Formula	Space group	measured	Functional	Result
orthorhombic SrNb2Se4	Pmmn, #59	-	HSE06	calculated lowest direct bandgap 1.21 eV; calculated SOC-corrected band gap 1.06 eV
MgBe2S3	Cc	-	HSE06	calculated lowest direct bandgap 4.38 eV
SnO2	Pbcn	SnO2 (P42/mnm): band gap 3.6 eV (bulk); SnO2 (phase not stated): band gap 3.6 eV (bulk, approximate), density 6950 kg/m³ (tetragonal)	HSE06	calculated lowest direct bandgap 3.16 eV; calculated SOC-corrected band gap 3.16 eV; density ρ 7.01 g/cc; decomposition energy ΔEd (compound minus competing phases) 17 meV atom⁻¹
Ba2MgTeS2	Pnma	-	HSE06	calculated lowest direct bandgap 2.47 eV
monoclinic Ag2HgSnTeS3	Cm, #8	-	HSE06	calculated lowest direct bandgap 0.66 eV; calculated SOC-corrected band gap 0.65 eV
rhombohedral sodium niobate	R3c, #161	NaNbO3 (Pbcm): smallest direct gap 4.45 eV (295 K, spectroscopic ellipsometry), band gap 3.48 eV; NaNbO3 (lueshite, Pbcm): density 4.44 g/cm³	HSE06+D3	calculated lowest direct bandgap 4.37 eV; calculated SOC-corrected band gap 4.34 eV; density ρ 4.71 g/cc; decomposition energy ΔEd (compound minus competing phases) -51 meV atom⁻¹
triclinic KMg6AlGe3O13(OH)F	P1, #1	-	HSE06	calculated lowest direct bandgap 4.31 eV
tetragonal Ba23PdMo8O48	P4/m, #83	-	r²SCANh	calculated lowest direct bandgap 1.69 eV; calculated SOC-corrected band gap 1.40 eV; density ρ 6.12 g/cc; decomposition energy ΔEd (compound minus competing phases) 39 meV atom⁻¹
trigonal Si8Sb3As8	P-3, #147	-	HSE06	calculated lowest direct bandgap 0.71 eV; calculated SOC-corrected band gap 0.63 eV
orthorhombic YBi2Cu3O3Se3	Pmmn, #59	-	HSE06	calculated lowest direct bandgap 1.85 eV; calculated SOC-corrected band gap 1.35 eV
tetragonal Bi2P3N7	P-421m, #113	-	HSE06	calculated lowest direct bandgap 3.51 eV; calculated SOC-corrected band gap 2.47 eV
triclinic barium pyrovanadate	P-1, #2	band gap 3.09 eV (powder, UV-visible absorption edge)	HSE06	calculated lowest direct bandgap 5.17 eV
cubic ordered Mg0.25Hg0.75Se	P-43m, #215	-	r²SCANh	calculated lowest direct bandgap 0.76 eV; density ρ 6.87 g/cc; decomposition energy ΔEd (compound minus competing phases) 11 meV atom⁻¹
NaAg2CuHf2O6	C2/m	-	HSE06	calculated lowest direct bandgap 2.57 eV; calculated SOC-corrected band gap 2.57 eV
chalcopyrite beryllium silicon nitride	-	BeSiN2 (wurtzite, P63mc): density 3.24 g/cm³ (X-ray density)	HSE06	calculated lowest direct bandgap 4.87 eV; density ρ 3.27 g/cc; decomposition energy ΔEd (compound minus competing phases) -137 meV atom⁻¹
CsScTe2	C2/c	-	r2SCAN	calculated lowest direct bandgap 2.14 eV